Within PBEsol, tetragonal YIrSi3 (I4mm) is found to have an electronic density of states near the Fermi level (within about 0.2 eV) of 0.279 states/eV per atom.

LaMn2Si2 (I4/mmm) was studied in PBEsol+SOC, where its electronic density of states near the Fermi level (within about 0.2 eV) equals 0.604 states/eV per atom, its maximum local spin moment equals 1.807 μB and its largest magnitude of the atomic orbital moment μL equals 0.031 μB. In experiments on it, the ordered moment is 2.4 μB (for Mn, roughly, the total moment in a canted structure, at 2 K, by neutron diffraction).

Within HSE06, orthorhombic TaAu (Cmme) is found to have an electronic density of states near the Fermi level (within about 0.2 eV) of 0.568 states/eV per atom, a mean Fermi velocity ⟨vF⟩ of 5.626 10⁵ m/s, a Voigt–Reuss–Hill shear modulus of 37.89 GPa, a Young's modulus E in the Hill approximation of 106.3 GPa, a VRH Poisson's ratio of 0.403 and an aggregate compressional wave velocity VP of 3.618 km/s.

Within HSE06, Sn2Si2CGe3 (Amm2) (-4.5% uniaxial strain along [001], other dimensions held) (remark: doubtful: the k-mesh, or the interpolation on it, may be too coarse) is found to have an electronic density of states near the Fermi level (within about 0.2 eV) of 0.087 states/eV per atom.